Calculated properties

SevenNet-l3i5 (machine-learned potential) predicts that MoPtAl (Cmmm) (remark: doubtful: it relaxed to a cell whose proportions differ from the given one's by over 8%) has an average volume per atom of 15.2 Å^3/atom.
r²SCAN+rVV10 gives TiMoSnS6 (#146) a volumetric mass density of 4.048 g/cm3, a mean nearest-neighbour (NN) spacing of 2.386 angstrom, an a of 6.194 angstrom, a cell length c of 16.85 angstrom and an avg. NN distance at the Mo site (6 neighbors) of 2.426 angstrom.
hybrid DFT (HSE06) gives La3Cu2Ga2 (C2/m) a theoretical VBM–CBM gap of 0.00 eV.
DFT-PBEsol gives Mg2ZnHgSSe3 (#6) (under an applied pressure of 2 GPa) a theoretical VBM–CBM gap of 0.92 eV.
DFT (r2SCAN) gives Y4CoNi3Ga8 (#8) an average volume per atom of 17.2 Å^3/atom.
hybrid DFT (HSE06) predicts that alpha-magnesium sesquicarbide (under biaxial strain of -1% in the (001) plane) has a theoretical direct gap E_g,dir of 3.710 eV, a harmonic mean of the directional hole effective masses of 1.187 m0, an energy difference ΔE with respect to the unstrained lattice of 1.675 meV/atom and a mean biaxial stress (tension positive) of -2.082 GPa.
PET-OMat-S (machine-learned potential) gives LaN2 (#225) an E_f of 0.25 eV atom⁻¹.
DFT-PBEsol predicts that ZrCu3S4 (P-43m) has an average volume per atom of 20.5 Å^3/atom.
hybrid DFT (HSE06) predicts that Ta4VMn5 (#123) (under biaxial strain of -1% in the (001) plane) has a theoretical VBM–CBM gap of 0.00 eV.
DFT-PBEsol gives Nb3Mo2Ru (#65) (under biaxial strain of -0.75% in the (001) plane) a near-Fermi-level density of states (DOS, window half-width ≈ 0.4 eV) of 0.576 states/eV per atom, an energy difference ΔE with respect to the unstrained lattice of 3.068 meV/atom and a mean biaxial stress (tension positive) of -3.635 GPa.
BEEF-vdW predicts that cadmium fluoride (#62) has a theoretical VBM–CBM gap of 3.12 eV. When CdF2 (Fm-3m) is measured, the band gap is 8.0 eV (approximate value).
DFT (r2SCAN) gives BaCd2P2 (#164) an a of 4.426 angstrom, a cell length c of 7.601 angstrom, a volumetric mass density of 5.461 g/cm3, a mean nearest-neighbour (NN) spacing of 2.789 angstrom, a shortest Cd nearest-neighbour distance of 2.670 angstrom and a longest center-to-vertex distance in the Cd coordination polyhedron of 2.765 angstrom. When it is measured, a = 4.402 Å (powder, Guinier X-ray diffraction).
DFT-PBEsol predicts that VHg2 (#139) has an average volume per atom of 18.0 Å^3/atom.
N12 gives Sn2Pb7Si (#8) a theoretical VBM–CBM gap of 0.00 eV.
DFT (r2SCAN) gives BaNiO2 (#63) (under biaxial strain of +2.4% in the (100) plane) (remark: doubtful: two programs disagree under PBEsol) an energy difference ΔE with respect to the unstrained lattice of 9.518 meV/atom.
DFT (LDA) predicts that C6H18B3Cl6N3Ge3 (#161) (remark: doubtful) has a harmonic mean of the directional hole effective masses of 4.855 m0.
DFT-PBEsol gives V4Mo3Ru (#123) an E_f of -0.18 eV atom⁻¹.
HSEsol gives cobalt oxyfluoride (#92) (fixed TiOF cell) a magnetic moment per atom of 1.33 μB per atom.
DFT-PBEsol gives Y4C3 (#220) (under an applied pressure of 1.5 GPa) a theoretical direct gap E_g,dir of 0.271 eV.
DFT-PBEsol gives La2Pd4GaAl3 (#115) an average volume per atom of 19.2 Å^3/atom.
PBEsol+SOC gives Fe3Sn (#194) a magnetic moment per atom of 1.64 μB per atom. When Fe3Sn (P63/mmc) is measured, the net moment is 1.7 μB/atom (at 2 K, by SQUID magnetometry, on a single crystal).
DFT (r2SCAN) gives Cs4KCuO2Te (#123) (fixed Cs4KCuO2Se cell) a bulk elastic modulus of 25 GPa.
DFT (r2SCAN) gives Ru2Co3Si10 (R-3m) (at 2.5 GPa) a theoretical VBM–CBM gap of 0.00 eV.
MACE-MPA-0 (machine-learned potential) predicts that DyNb2Al4 (#139) has an average volume per atom of 18.6 Å^3/atom.
hybrid DFT (HSE06) gives Fe4PdPtB4 (#83) (NM calculation) a near-Fermi-level density of states (DOS, window half-width ≈ 0.4 eV) of 0.424 states/eV per atom.
CHGNet 0.3.0 (machine-learned potential) predicts that MgNi3O4 (Pm-3n) (remark: without LO-TO splitting) has a maximum zone-center phonon frequency (no LO-TO splitting) of 501 1/cm.
DFT (r2SCAN) gives Co2Ni3Pt5Cu6 (P1) (P1 order with 62% unlike pairs) an average volume per atom of 12.6 Å^3/atom.
DFT (LDA) gives Ag3Sn2Sb (#123) (remark: doubtful: it includes the strain energy of another functional's geometry) an E_f of 0.14 eV atom⁻¹.
GLLB-SC predicts that Li9BiSb2 (Immm) (+1.5% biaxial strain in the (001) plane, other dimensions held) has a harmonic mean of the directional hole effective masses of 0.283 m0.
B3PW91 gives lithium niobite (#194) (uniaxial strain ∥ [1-100]: -1.5%) a theoretical direct gap E_g,dir of 2.762 eV.
AM05 gives cubic perovskite strontium molybdate(IV) a near-Fermi-level density of states (DOS, window half-width ≈ 0.2 eV) of 0.355 states/eV per atom.
rVV10 predicts that C10H14O4Pt (#2) (under an applied pressure of 3 GPa) has a wavenumber of the lowest-lying optical phonon at the Brillouin zone centre (negative if imaginary) of 86.93 1/cm.